Calculated properties

[DFT-PBEsol] SnHgCuAgS4 (I-4), +1% biaxial strain in the (100) plane (remark: without LO-TO splitting): highest-frequency Γ mode without LO–TO splitting = 327 cm^-1
[DFT-PBEsol] BN (R3m) (remark: without LO-TO splitting): highest-frequency Γ mode without LO–TO splitting = 1254 cm^-1; vs lab value: BN (hexagonal, AA' stacking, P63/mmc): highest zone-centre phonon = 1366 cm⁻¹ (Raman spectroscopy)
[DFT-r2SCAN] Nb2RuCu (P4/mmm) (remark: without LO-TO splitting): highest-frequency Γ mode without LO–TO splitting = 259 cm^-1
[DFT (LDA)] AlZr3 intermetallic (P-6m2): E_form = -0.10 eV/atom
[DFT-PBEsol] CuCo3Pt2 intermetallic (P2/m): longitudinal sound velocity v_l (polycrystalline) = 5.141 km/s, v_t (polycrystal) = 2.764 km/s, Debye temperature Θ_D from the average sound velocity = 397.6 K
[SevenNet-0 (machine-learned potential)] Y3Zn2Al intermetallic (C2/m): largest normal-mode wavenumber at the simulation cell's Brillouin-zone center = 214.1 cm^-1
[PET-OMat-S (machine-learned potential)] cobalt nitride (Co2N) (Pnnm), +3.6% shear strain between [010] and [100] (remark: without LO-TO splitting): highest-frequency Γ mode without LO–TO splitting = 687 cm^-1
[PET-OMAD-S (machine-learned potential)] PdTe2Se3 (Pm) (remark: doubtful: the cell and its end members may not have kept one structure): enthalpy of mixing ΔH_mix from the P2/m end members PdTe5 and PdSe5 = -27.63 meV per atom
[DFT-PBEsol] ordered Ga1.5Al0.5AsBi (Cmm2): E_form = -0.08 eV/atom
[DFT (LDA)] cesium scandium sulfide (CsScS2) (P6_3/mmc): average electron effective mass = 0.48 m0
[rVV10] Ge3S5Se (Cm): E_form = -0.25 eV/atom
[DFT-r2SCAN] CrB-type YGe (Cmcm), -0.8% biaxial strain in the (001) plane (remark: without LO-TO splitting): highest-frequency Γ mode without LO–TO splitting = 212 cm^-1